First-principles data

At the GGA-PBE level, La3AlC (Pm-3m) shows a density of states within about 0.2 eV of the Fermi energy of 0.789 states/eV per atom.

According to LAK, L10 iron palladium has a density of states within about 0.2 eV of the Fermi energy of 0.531 states/eV per atom, an average Fermi velocity of 5.732 10⁵ m/s, a spin polarization P close to the Fermi level of -55.10 % and a max. atomic spin moment ms of 3.226 μB. Experiment gives FePd (P4/mmm) an ordered moment of 3.01 μB (for Fe, extrapolated from room temperature to 0 K, by neutron diffraction).

At the PET-MAD-S 1.6 (machine-learned potential) level, SnSi4Ge5 (I-4m2) shows a formation energy of 0.04 eV per atom.

According to GGA-PBE, Hf2Ti3N5 (R-3m) (+1% uniaxial strain along [11-20]) has a c of 37.48 Å, a calculated density of 8.987 g/cm^3, an average nearest-neighbor distance of 2.173 Å, a distance from hafnium to the closest atom in its first coordination shell of 2.213 Å, a longest Hf–neighbour distance in the first coordination sphere of 2.228 Å and an average Poisson strain of -0.236 %.

According to revTPSS, Zr3Si3N8 (R3) has a directionally averaged hole effective mass (harmonic mean) of 1.821 m_0.

According to revPBE, Cd2SeS (Pmn2_1) (remark: doubtful) has a directionally averaged hole effective mass (harmonic mean) of 0.259 m_0.

According to PBE+rVV10L, zirconium titanate (ZrTiO4) (Pmc2_1) has a theoretical smallest valence-to-conduction band gap at the same k-point of 3.127 eV. In experiments on ZrTiO4 (alloy, Pbcn), the band gap is 3.65 eV (diffuse reflectance at room temperature).

According to PET-MAD-S 1.6 (machine-learned potential), CsTlF3 (Fm-3m) has a V/N of 21.9 A^3/atom.